Computed values

O3-sodium chromite (R-3m) by r²SCAN+U+rVV10 => mean atomic volume 10.1 Å3/atom
nickel molybdate (I41md) by r²SCAN+U => ΔH_f -1.66 eV per atom; vs measured: NiMoO4 (C2/m): formation enthalpy -251.3 kcal/mol (298 K)
K3RuO4 (P-1) by DFT-r2SCAN => maximum on-site magnetic moment 1.34 μ_B, saturation magnetisation μ_0M_s 0.00 T, min(E_non-FM) − E_FM -52 meV per magnetic atom
CdI2-type FeBr2 (P-3m1) by r²SCAN+rVV10 => ρ_calc 4.79 g/cm³, E_hull (compound itself excluded from the hull) -63 meV/atom, cohesive energy of the solid 3.33 eV per atom; vs measured: density 4.64 g/cm³ (298 K), cohesive energy 3.09 eV per atom (heats of formation)
KLiS (P4/nmm) by DFT-r2SCAN => ρ_calc 2.01 g/cm³, E_hull (compound itself excluded from the hull) -41 meV/atom, cohesive energy of the solid 3.22 eV per atom
NiRhZnAl (R3m) by DFT-r2SCAN => maximum on-site magnetic moment 0.12 μ_B, saturation magnetisation μ_0M_s 0.03 T, magnitude of the spin polarization at the Fermi level 26 %, min(E_non-FM) − E_FM 1 meV per magnetic atom
RbAu3Se2 (P63/mmc) by HSEsol => mean atomic volume 34.7 Å3/atom; vs measured: RbAu3Se2 (P-3m1): volume 28.17 Å³/atom (diffraction)
La2OS (R-3m) by DFT-PBE => elastic shear modulus 50.9 GPa, E-modulus 130 GPa
MnCo2Pt (P4/mmm) by DFT-r2SCAN => net spin moment 2.02 μB/atom
lithium chloride (P63/mmc) by r²SCAN0 => calculated E_g 9.08 eV; vs measured: LiCl (Fm-3m): band gap 9.5 eV (approximate, exciton absorption not clearly separated, optical absorption)
Mg4Fe3O8 (Immm) by r²SCAN+U => calculated direct band gap 2.28 eV
CH3PCl3 (P1) by r²SCAN+D4 => mean atomic volume 18.7 Å3/atom